When La2Ti2SiO9 (C2/m) is measured, the volume is 12.42 Å³/atom (diffraction). At the r2SCAN level, monoclinic La2Ti2SiO9 in C2/m shows a volume of 12.5 Å³/atom.
When SrCdGeSe4 (Ama2) is measured, the band gap is 1.9 eV (orthorhombic). At the DD-RSH-CAM level, SrCdGeSe4 in Ama2 shows a computed smallest direct gap of 2.809 eV.
Experiment gives Si (Fd-3m) a volume of 20.02 Å³/atom (diffraction). At the PBEsol+D3 level, simple hexagonal elemental silicon (started as P6/mmm) shows a volume of 14.7 Å³/atom.
At the r2SCAN level, rhombohedral PdNi5Te6Se2 in R3m (at 0.5 GPa) shows a change in volume of -0.566 %.
At the PET-OMat-S (machine-learned potential) level, tetragonal Ta4Rh in I4/m shows a formation energy of -0.22 eV/atom.
According to r2SCAN, Mn5AlSi4 in P4/mmm has a density of 5.908 g/cm³, a mean distance to the nearest neighbour of 2.431 Å, a lattice constant a of 2.740 Å, a lattice constant c of 15.50 Å and a mean distance from the Mn site to its first shell of neighbours of 2.596 Å.
In the lab, unstrained PdTe2 (P-3m1) shows a volume of 23.90 Å³/atom (113 K, diffraction). According to r2SCAN+SOC, PdTe2 in P-3m1 (-1.5% biaxial strain in the (10-10) plane) has a volume of 24.8 Å³/atom.
According to rev-vdW-DF2, cubic SnSi5N8 in F-43m has a mean electron effective mass of 0.47 m_e.
At the HSE06+D3(BJ) level, HfSSe in C2/m (at 1.5 GPa) shows a computed band gap of 1.20 eV.
According to rVV10, monoclinic C7H6As2 in P21 (on the lattice of C7H6P2) has a mean electron effective mass of 1.71 m_e.
Measurements on SeO2 (P42/mbc) find a volume of 14.58 Å³/atom (139 K, diffraction). At the rev-vdW-DF2 level, downeyite (selenious anhydride) shows a volume of 14.7 Å³/atom.
According to MS1, V4Mo3Mn2 in P-3m1 (at 8 GPa) has a density of states within about 0.2 eV of the Fermi level of 0.478 states/eV per atom.
At the r2SCAN+rVV10 level, orthorhombic Ge2O3 in Pnma shows a computed smallest direct gap of 3.428 eV.
In the lab, N2 (solid) at ambient pressure shows a density of 1.026 g/cm³ (solid). At the rev-vdW-DF2 level, triclinic elemental nitrogen (N) in P-1 (at 1 GPa) shows a lattice constant a of 3.763 Å, a lattice constant b of 3.767 Å, a lattice constant c of 4.987 Å, a density of 1.316 g/cm³, a mean distance to the nearest neighbour of 1.108 Å and a shortest distance from N to its first shell of neighbours of 1.108 Å.
According to r2SCAN, PbZnTe2 in P4/mmm has a density of 7.877 g/cm³, a mean distance to the nearest neighbour of 3.084 Å, a lattice constant a of 4.062 Å and a mean distance from the Zn site to its 10 nearest neighbours of 3.215 Å.
As measured, TbSF (P4/nmm) has a = 3.81, c = 6.839 Å (single crystal, 293 K, single-crystal X-ray diffraction) and a density of 7.04 g/cm³ (tetragonal PbFCl type, X-ray density). At the PBEsol level, tetragonal TbSF in P4/nmm shows a lattice constant a of 3.754 Å, a lattice constant c of 6.811 Å, a density of 7.266 g/cm³ and a mean distance to the nearest neighbour of 2.557 Å.
At the PBEsol level, cubic HfZr3Co4Pd4In4 in P-43m shows a volume of 16.2 Å³/atom.
In experiments on Mn3Pt (Pm-3m), the ordered moment is 3 μB (for Mn, 77 K, neutron powder diffraction). According to HSE06, cubic Mn3Pt in Pm-3n (remark: not the ground state) has an elastic constant C44 of 14.03 GPa, a largest spin moment on one atom of 4.310 μB, a Poisson's ratio (Hill average) of 0.364, a longitudinal speed of sound in a polycrystal of 3.990 km/s, a transverse speed of sound in a polycrystal of 1.846 km/s and an elastic Debye temperature of 242.6 K.
According to LDA, Ta2V3W in R-3m (-2% biaxial strain in the (11-20) plane) has a volume of 14.6 Å³/atom.
According to PET-OMat-S (machine-learned potential), monoclinic Y6C2N in C2/m has a formation energy of -0.62 eV/atom.
According to PBEsol, NiZnAs in F-43m has a volume of 14.7 Å³/atom.
According to r2SCAN, orthorhombic CrPt2 in Immm (remark: not the ground state; doubtful) has a volume of 13.9 Å³/atom.
According to PBEsol, Cr6InSi in Pm-3 has a Poisson's ratio (Hill average) of 0.270, a longitudinal speed of sound in a polycrystal of 6.935 km/s, a transverse speed of sound in a polycrystal of 3.893 km/s and an elastic Debye temperature of 559.2 K.
Measurements on HfSe3 (P21/m) find a = 5.379 Å (295 K, powder X-ray diffraction, on the paper's own axes). According to r2SCAN+D3(BJ), monoclinic hafnium triselenide (HfSe3) in P21/m has a lattice constant a of 5.393 Å, a lattice constant b of 3.717 Å, a lattice constant c of 9.439 Å, a density of 7.358 g/cm³, a mean distance to the nearest neighbour of 2.528 Å and a β of the conventional cell of 97.62 °.